crystal  symmetry  theory  result  lab value
monoclinic La1 O6 Ta1 Ti1  C2, No. 5  DFT-r2SCAN  elastic modulus c44 76.2 GPa; elastic modulus c55 73.6 GPa; elastic modulus c66 36.4 GPa; elastic modulus c15 -31.0 GPa; elastic modulus c25 -18.0 GPa; elastic modulus c35 -46.4 GPa  -
hexagonal In1 Sb2 Ti6  P-62m, No. 189  DFT-r2SCAN  incompressibility 117 GPa  -
rhombohedral Ca3 Li1 O6 Os1  R-3c, No. 167  DFT-r2SCAN  abs(CQ) for Ca 1.42 MHz; frequency of the uppermost Ca NQR line 0.304 MHz; O-site Vzz 5.04 ×10²¹ V/m²; electric field gradient asymmetry η at the oxygen nucleus 0.10; abs(CQ) for O 3.12 MHz; frequency of the uppermost O NQR line 0.933 MHz  -
monoclinic Ca1 Nb2 O21 P6  C2/m, No. 12  DFT-r2SCAN  splitting of the top two valence bands 0.00 eV  -
monoclinic C5 Co3 La4  C2/m, No. 12  DFT-r2SCAN  plasma energy 1.40 eV; RMS Fermi velocity 1.63 ×10⁵ m/s; ρ·λ 43.7 ×10⁻¹⁶ Ω m²; min. plasma freq. 1.12 eV; highest plasma frequency ωp in any direction 1.69 eV; figure of merit ρλ along the optimal transport axis 31.4 ×10⁻¹⁶ Ω m²  -
monoclinic Ag1 As1 Ba1 Te3  P21/m, No. 11  r2SCAN+rVV10  Ag 4d orbital occupancy per atom 9.9; occupied Ag 4d band center relative to the valence band maximum -4.19 eV; Ba 5p orbital occupancy per atom 6.0; occupied Ba 5p band center relative to the valence band maximum -13.67 eV; As 4s orbital occupancy per atom 2.0; occupied As 4s band center relative to the valence band maximum -10.69 eV  -
Ba2NiAu  Amm2  DFT-r2SCAN  unscreened free-electron (Drude) plasma energy 3.29 eV; minimum unscreened plasma energy over polarizations 2.41 eV; ħω of the lowest plasmon 4.49 eV; width of the transparent window on the high-energy side of the plasmon 0.00 eV; −ε′/ε″ (633 nm) 0.02; αs (opaque sample) 47 %  -
monoclinic C6H9NO6  Cc, No. 9  r2SCAN+rVV10  rigidity modulus 8.4 GPa; tensile modulus 22.5 GPa; Poisson ratio 0.33; density ρ 1.75 g cm⁻³; bulk modulus B 21.5 GPa; A^U 2.0  -
trigonal Ba3 Fe2 O9 Y1  P3m1, No. 156  r2SCAN+U  me* in the ab plane 5.4 mₑ  -
rhombohedral H6 Li2 Mn1 Na1  R3, No. 146  DFT-r2SCAN  ΔEf -0.23 eV atom⁻¹  -
cubic ordered Ba0.25Sr0.75F2  Pm-3m, No. 221  DFT-r2SCAN  splitting of the top two valence bands 0.17 eV  -
cubic H3 Li1 Rh1  Pm-3m, No. 221  DFT-r2SCAN  mean Bader charge on lithium atoms 0.90 e; mean Bader charge on rhodium atoms -0.03 e; mean Bader charge on hydrogen atoms -0.29 e  -
tetragonal Ag1 Ba1 P1  I41md, No. 109  r2SCAN+rVV10  mean Bader charge on barium atoms 1.33 e; mean Bader charge on silver atoms -0.16 e; mean Bader charge on phosphorus atoms -1.17 e  -
trigonal C1 Hf1 Ti1  P3m1, No. 156  DFT-r2SCAN  rigidity modulus 55.5 GPa; tensile modulus 148 GPa; Poisson ratio 0.33; density ρ 8.85 g cm⁻³; bulk modulus B 142 GPa; A^U 14  -
tetragonal Al2 La3 O7  I4/mmm, No. 139  DFT-r2SCAN  ΔEf -3.48 eV atom⁻¹  -
SrPb2US6  R3  r2SCAN+rVV10  energy above the convex hull 87 meV atom⁻¹; cohesive energy 4.50 eV atom⁻¹; density ρ 5.58 g cm⁻³; energy of formation including the spin-orbit interaction -1.207 eV atom⁻¹  -
orthorhombic Au1 N2 Zr4  Cmcm, No. 63  DFT-r2SCAN  mean Bader charge on zirconium atoms 1.53 e; mean Bader charge on gold atoms -2.17 e; mean Bader charge on nitrogen atoms -1.98 e  -
tetragonal Mn1 Ni1 Pd14  P4/mmm, No. 123  DFT-r2SCAN  plasma energy 4.97 eV; RMS Fermi velocity 3.71 ×10⁵ m/s; ρ·λ 9.59 ×10⁻¹⁶ Ω m²; min. plasma freq. 4.60 eV; highest plasma frequency ωp in any direction 5.15 eV; figure of merit ρλ along the optimal transport axis 8.97 ×10⁻¹⁶ Ω m²  -
monoclinic B1 Bi1 Pb1 S4  P21, No. 4  r2SCAN+rVV10  ΔEf -0.55 eV atom⁻¹  -
TlCoF3  Pm-3m  DFT-HSE06  theoretical Eg (direct) 4.76 eV; theoretical band gap including spin-orbit coupling 4.74 eV  -
SrSnBr4  C2/m  r2SCAN+rVV10 shifted to the HSE06 gap  long-wavelength refractive index 2.03; electronic dielectric constant 4.11; refractive index at 589 nm 2.12; optical birefringence (λ → ∞) 0.087; Δn(589 nm) 0.098; Abbe no. 15  -
Sc4Mg3Cu  P4/mmm  DFT-r2SCAN  incompressibility 56 GPa  -
triclinic Cu2 La2 O5  P-1, No. 2  DFT-r2SCAN  elastic modulus c24 -5.8 GPa; elastic modulus c25 10.5 GPa; elastic modulus c26 -0.6 GPa; elastic modulus c34 6.4 GPa; elastic modulus c35 16.4 GPa; elastic modulus c36 -3.7 GPa  -
monoclinic Al2 Ca3 Ge4  C2/m, No. 12  DFT-r2SCAN  elastic modulus c11 91.1 GPa; elastic modulus c12 29.6 GPa; elastic modulus c13 30.1 GPa; elastic modulus c22 85.0 GPa; elastic modulus c23 43.4 GPa; elastic modulus c33 92.7 GPa  -
cubic Al1 Rh1 Ti2  F-43m, No. 216  DFT-r2SCAN  plasma energy 2.74 eV; RMS Fermi velocity 2.37 ×10⁵ m/s; ρ·λ 16.8 ×10⁻¹⁶ Ω m²; current spin polarisation P 70 %  -
monoclinic KOH (potassium hydroxide)  P21/c, No. 14  DFT-r2SCAN  volume 13.6 A^3/atom  volume 14.04 Å³/atom (diffraction)
monoclinic Cs1 O4 Pm1 Si1  P21/m, No. 11  DFT-r2SCAN  hole effective mass along [010] 4.9 mₑ; hole effective mass along the a axis 8.4 mₑ  -
tetragonal Mg1 S3 Y2  I4/mmm, No. 139  DFT-r2SCAN  plasma energy 4.01 eV; RMS Fermi velocity 7.01 ×10⁵ m/s; ρ·λ 22.2 ×10⁻¹⁶ Ω m²; min. plasma freq. 0.84 eV; highest plasma frequency ωp in any direction 4.88 eV; figure of merit ρλ along the optimal transport axis 15.1 ×10⁻¹⁶ Ω m²  -
tetragonal Ga2 Pt2 Sr1  I4/mmm, No. 139  DFT-r2SCAN  NN Pt–Ga separation 2.52 Å; NN Sr–Ga separation 3.27 Å  -
tetragonal Au1 C1 Ru1 Y2  P4/mmm, No. 123  DFT-r2SCAN  volume 19.1 A^3/atom  -
orthorhombic La5 Pt2 Ru2  Cmce, No. 64  DFT-r2SCAN  unscreened free-electron (Drude) plasma energy 2.24 eV; minimum unscreened plasma energy over polarizations 2.14 eV; ħω of the lowest plasmon 11.21 eV; −ε′/ε″ (633 nm) 0.13; αs (opaque sample) 39 %; daylight transmittance of a 10 nm film 19 %  -
orthorhombic Ag3 F6 Na1  Amm2, No. 38  DFT-r2SCAN  energy above the convex hull 44 meV atom⁻¹; cohesive energy 3.08 eV atom⁻¹; density ρ 4.94 g cm⁻³  -